Formula	Symmetry	Case	Method	Remark	Highest zone-center phonon frequency [cm⁻¹]	measured
wurtzite beryllium oxide	P6_3mc	-	DFT-PBEsol	without LO-TO splitting	871	highest zone-centre phonon = 1097 cm⁻¹ (bromellite, Raman)
SrMoS4	I4_1/a	-	PET-OMAD-S (machine-learned potential)	without LO-TO splitting	490	-
sphalerite (zinc sulfide)	-	uniaxial [111] strain of -1%	DFT-PBEsol	without LO-TO splitting	284	unstrained ZnS (F-43m): highest zone-centre phonon = 277 cm⁻¹ (Raman scattering at room temperature)
B1 potassium chloride	-	-	DFT (LDA)	without LO-TO splitting	165	highest zone-centre phonon = 145.4 cm⁻¹
B2 WMo	Pm-3m	-	DFT-PBEsol	without LO-TO splitting	188	-
MoRu2Al	Fm-3m	-	DFT (r2SCAN)	without LO-TO splitting	318	-
ScAlN2	P4/mmm	-	PET-OMAD-S (machine-learned potential)	without LO-TO splitting	624	-
CdMgSSe	P3m1	-	DFT-PBEsol	without LO-TO splitting	331	-
InPd	P-6m2	on the lattice of LiPd	DFT (r2SCAN)	without LO-TO splitting	318	-
half-Heusler TiCoSb	F-43m	+2.4% biaxial strain in the (001) plane	DFT-PBEsol	without LO-TO splitting	263	unstrained TiCoSb (half-Heusler, F-43m): highest zone-centre phonon = 264 cm⁻¹ (300 K, Raman spectroscopy)
Ba2LaTaO6	R-3	-	DFT-PBEsol	without LO-TO splitting	775	-
zircon-type lutetium orthovanadate	I4_1/amd	-	DFT-PBEsol	without LO-TO splitting	905	highest zone-centre phonon = 899 cm⁻¹ (Raman)